Simulation summary

- BaSrAgGe (R3m): HISS theoretical bandgap 0.00 eV
- YAgSe2 (P-3m1): GGA-PBEsol theoretical bandgap 0.79 eV
- Cs2RbAgF4 (Immm): GGA-PBEsol theoretical bandgap 2.17 eV
- HfNiBi (F-43m), +1.5% isotropic strain within the (110) plane: PBEsol+DMFT theoretical bandgap 0.00 eV
- ordered MoGe0.25Sn0.75 (P-6m2): r²SCAN theoretical bandgap 0.00 eV
- TlInZnSiTe4 (I222), ε_[100] = +1%, uniaxial: GGA-PBEsol theoretical bandgap 0.00 eV
- InGaAl2P4 (P-4m2): r2SCANh theoretical bandgap 2.35 eV
- K6O2S (P-31m): HSE theoretical bandgap 2.00 eV
- Ta5Cr (P4/mmm): mBEEF theoretical bandgap 0.00 eV
- Cd3Hg3S4Se2 (P3m1): B3PW91 theoretical bandgap 0.88 eV
- Cs2TiSe3 (Cmcm), +2% isotropic strain within the (010) plane: LAK theoretical bandgap 1.56 eV
- Hf2N2S (P-3m1): LDA theoretical bandgap 0.77 eV
- Ga6AlN7 (I-4m2): evGW0@r2SCAN theoretical bandgap 3.40 eV
- ordered Ga0.5Al0.5N (R-3m): CAM-B3LYP theoretical bandgap 6.80 eV
- brownmillerite Sr2In2O5 (Ima2), +1% uniaxial strain along [001]: GGA-PBEsol theoretical bandgap 1.02 eV
- Cs2Ge2O3 (R-3m), at the lattice parameters of Cs2Sn2O3: HSE theoretical bandgap 1.16 eV
- PtRhB2 (I-4m2), at 4.5 GPa: r2SCAN-L theoretical bandgap 0.00 eV
- GeSi5 (I-4m2): HSE12s theoretical bandgap 1.08 eV
- ecandrewsite (ZnTiO3): HSE theoretical bandgap 4.77 eV; vs experiment: band gap 3.1 eV
- Rb2Li2SiO4 (C2/m): optB88-vdW theoretical bandgap 3.30 eV
- HfThBr8 (I-4m2), at the lattice parameters of HfThCl8: HSE theoretical bandgap 3.56 eV
- Sr (Im-3m): HSE theoretical bandgap 0.00 eV; vs experiment: Sr (Fm-3m): band gap 0 eV (a metal, no gap)
- ordered In0.5Ga0.5As (Cm), at the lattice parameters of InGaSb2: GGA-PBEsol theoretical bandgap 0.00 eV; vs experiment: In0.5Ga0.5As (alloy): band gap 0.8 eV (polycrystal, 100 K, direct, n = 5e16 to 2.5e18 cm-3, photoconductivity)
- AgAuIn2 (P4/mmm), at 10 GPa: WC theoretical bandgap 0.00 eV